FeAsO4 (Cmcm) by r2SCAN+U -> largest site-resolved magnetic moment 3.97 Bohr magnetons, net magnetization 0.00 T, magnetic energy difference ΔE = E_other − E_FM (lowest-energy other order) -27 meV per magnetic atom [observed: FeAsO4 (P21/c): ordered moment 4.01 μB (for Fe, 4.2 K, time-of-flight neutron powder diffraction)]
BaLa2Rh (R3m) by r2SCAN (remark: the magnetic order is undecided) -> largest site-resolved magnetic moment 0.05 Bohr magnetons, net magnetization 0.01 T, magnitude of the spin polarization at the Fermi level 2 %
Y2C (P-3m1) by r2SCAN -> largest site-resolved magnetic moment 0.07 Bohr magnetons, net magnetization 0.00 T, magnitude of the spin polarization at the Fermi level 0.00 %
Ni5SiBi (I4/mmm) by r2SCAN (remark: the magnetic order is undecided) -> largest site-resolved magnetic moment 0.24 Bohr magnetons, net magnetization 0.08 T, magnitude of the spin polarization at the Fermi level 22 %, magnetic energy difference ΔE = E_other − E_FM (lowest-energy other order) 1 meV per magnetic atom
chalcopyrite AgFeSe2 (I-42d) by r2SCAN -> largest site-resolved magnetic moment 3.45 Bohr magnetons, net magnetization 0.00 T, magnetic energy difference ΔE = E_other − E_FM (lowest-energy other order) -432 meV per magnetic atom
Mn2TaGa (Fm-3m) by r2SCAN -> largest site-resolved magnetic moment 3.15 Bohr magnetons, net magnetization 1.01 T, magnitude of the spin polarization at the Fermi level 5 %, magnetic energy difference ΔE = E_other − E_FM (lowest-energy other order) 94 meV per magnetic atom
Mg6VMn3Fe5H30 (P1) by r2SCAN -> largest site-resolved magnetic moment 3.89 Bohr magnetons, net magnetization 0.00 T, magnetic energy difference ΔE = E_other − E_FM (lowest-energy other order) -100 meV per magnetic atom
GdLu2Al5O12 (I4122) by r2SCAN+rVV10 (remark: the magnetic order is undecided) -> largest site-resolved magnetic moment 6.87 Bohr magnetons, net magnetization 0.00 T, magnetic energy difference ΔE = E_other − E_FM (lowest-energy other order) -1 meV per magnetic atom
NiSnO3 (R32) by HSE06 -> largest site-resolved magnetic moment 1.71 Bohr magnetons, net magnetization 0.00 T, magnetic energy difference ΔE = E_other − E_FM (lowest-energy other order) -2 meV per magnetic atom
Ni15MnO16 (Immm) by r2SCAN+U -> largest site-resolved magnetic moment 4.14 Bohr magnetons, net magnetization 0.00 T, magnetic energy difference ΔE = E_other − E_FM (lowest-energy other order) -105 meV per magnetic atom
La2NiO3F2 (C2/c) by r2SCAN+U -> largest site-resolved magnetic moment 1.68 Bohr magnetons, net magnetization 0.00 T, magnetic energy difference ΔE = E_other − E_FM (lowest-energy other order) -69.1 meV per magnetic atom
CuCd2MnS4 (I-42m) by r2SCAN -> largest site-resolved magnetic moment 3.96 Bohr magnetons, net magnetization 0.26 T, magnitude of the spin polarization at the Fermi level 100 %, magnetic energy difference ΔE = E_other − E_FM (lowest-energy other order) 61 meV per magnetic atom
FeMo3S4 (P-1) by r2SCAN -> largest site-resolved magnetic moment 3.28 Bohr magnetons, net magnetization 0.00 T, magnetic energy difference ΔE = E_other − E_FM (lowest-energy other order) -24 meV per magnetic atom
BaCe2O4 (Pnma) by r2SCAN (remark: the magnetic order is undecided) -> largest site-resolved magnetic moment 0.92 Bohr magnetons, net magnetization 0.19 T, magnetic energy difference ΔE = E_other − E_FM (lowest-energy other order) 0.0 meV per magnetic atom
LiCrSiO4 (Cmcm) by r2SCAN+U -> largest site-resolved magnetic moment 2.42 Bohr magnetons, net magnetization 0.00 T, magnetic energy difference ΔE = E_other − E_FM (lowest-energy other order) -13 meV per magnetic atom
Fe3Pt (P4/mbm) by r2SCAN -> largest site-resolved magnetic moment 3.11 Bohr magnetons, net magnetization 2.07 T, magnitude of the spin polarization at the Fermi level 59 %, magnetic energy difference ΔE = E_other − E_FM (lowest-energy other order) 130 meV per magnetic atom [observed: Fe3Pt (Cu3Au (L1_2) type, ordered, Pm-3m): saturation moment per atom 2.2 μB (extrapolated to 0 K, magnetization); Fe3Pt (Pm-3m): ordered moment 2.7 μB (for Fe)]